Compound & Space group & Theory & V/N [Å^3/atom] & lab value \\
\hline
Ba3 H2 O5 Sc2 & I4/mmm & r2SCAN+rVV10 & 16.5 & - \\
Rb2AgRhF6 & Fm-3m & r2SCAN+rVV10 & 16.0 & - \\
silicon carbide & Amm2 & r2SCAN+rVV10 & 14.2 & SiC (R3m): volume = 10.33 Å³/atom (diffraction) \\
BaB2C5 & Pm & r²SCAN & 13.4 & - \\
ilmenite silver antimonate & R-3 & r2SCAN+rVV10 & 13.6 & AgSbO3 (Fd-3m): volume = 13.44 Å³/atom (298 K, diffraction) \\
Y4PtZn3 & Im-3m & r²SCAN & 22.0 & - \\
Al6 C5 Mg3 Pb2 & P-3m1 & r2SCAN+rVV10 & 14.4 & - \\
Li13Mg8Cu15Sb4 & P-3m1 & r²SCAN & 16.1 & - \\